First-principles data

AgCuI2 in P3m1 | GFN1-xTB (tight binding) | lowest optical phonon at the zone centre (negative if imaginary): 36.83 cm⁻¹
Co3NiSi8 in Pmmm, +1% uniaxial strain along [001] | DFT (PBE) | density of states within about 0.4 eV of the Fermi level: 0.276 states/eV per atom | energy relative to the unstrained cell: 0.868 meV/atom | uniaxial stress, positive in tension: 1.782 GPa
Al2PAs in R3m | PET-MAD-S 1.6 (machine-learned potential) | lowest optical phonon at the zone centre (negative if imaginary): 91.30 cm⁻¹
cubic hafnium pyrovanadate in Pa-3, +0.8% biaxial strain in the (111) plane | HSE06 hybrid DFT | theoretical smallest direct gap: 4.062 eV
ZrMoTi2O8 in C222 | LAK | magnetic moment: 0.2 μB per atom
HfZrSiO6 in P3m1, on the lattice of HfZrTiO6 | DFT (PBEsol) | hole mass (harmonic mean over directions): 1.241 m_e
MnCoB2 in Pmn21, +2.4% uniaxial strain along [001], other dimensions held | DFT (PBE) | magnetic moment: 0.5 μB per atom; vs measured: unstrained Co0.5Mn0.5B (alloy, Pnma): saturation moment per atom 0.4245 μB (VSM)
CaCr4S8 in R-3m, spins ferromagnetic | DFT (PBEsol) | magnetic moment: 0.8 μB per atom
HfPtS4 in P2/m, +3% biaxial strain in the (100) plane, other dimensions held | rVV10 | theoretical band gap: 0.6 eV
B2 MnHg | DFT-LDA | density of states within about 0.4 eV of the Fermi level: 0.644 states/eV per atom | largest spin moment on one atom: 3.280 μB; vs measured: ordered moment 3.7 μB (powder, for Mn, neutron diffraction)
CaZnAsI in Pmm2 | WC (remark: without LO-TO splitting) | highest zone-center phonon: 303 cm⁻¹
Mg4SnGeSi2O12 in P1, +2% biaxial strain in the (100) plane | rigid-ion Morse (force field) (remark: doubtful: it relaxed to a cell whose proportions differ from the given one's by over 8%) | volume: 13 Å³ per atom
18R-zinc sulphide in R3m, +0.5% uniaxial strain along [0001] | WC | hole mass (harmonic mean over directions): 0.397 m_e; vs measured: unstrained ZnS (phase not stated): hole mass 0.59 m_e
WMoO6 in Cmm2, +3% uniaxial strain along [001] | r2SCAN meta-GGA (remark: doubtful) | electron effective mass: 0.38 electron masses
PbSnO2 in P4/nmm | vdW-DF-C09 | bulk modulus: 35 GPa
TiIrPb in P-62m, at 2 GPa | DFT (PBEsol) | lattice constant a: 6.760 Å | lattice constant c: 4.158 Å | density: 13.54 g/cm³ | mean distance to the nearest neighbour: 2.704 Å | mean distance from the Ir site to its 12 nearest neighbours: 2.956 Å
Sr2PbMgNb2O9 in P-3m1, at 15 GPa | DFT (PBE) | change in volume: -8.545 %
CdZn2O3 in Cmc21, +2% biaxial strain in the (001) plane | MACE-MPA-0 (machine-learned potential) | volume: 14 Å³ per atom
zinc metastannate (ZnSnO3) in R32, at 5 GPa | LDA+U | hole mass (harmonic mean over directions): 1.719 m_e
Ge5Sn3 in P3m1 | PET-OMat-S (machine-learned potential) | formation energy: 0.0 eV per atom
MgHf2O5 in Cmcm, at 5 GPa | BLYP | electron effective mass: 1.54 electron masses
La2NiSi3 in P-6m2 | DFT (PBEsol) | density of states within about 0.2 eV of the Fermi level: 0.802 states/eV per atom
MnCoPd3Ni3 in P4mm, -2% uniaxial strain along [001] | DFT (PBE) | mean transverse strain: 0.807 %
NaLiBi2O6 in R3 | DFT (PBEsol) | density: 6.667 g/cm³ | mean distance to the nearest neighbour: 2.126 Å | lattice constant a: 5.549 Å | lattice constant c: 15.24 Å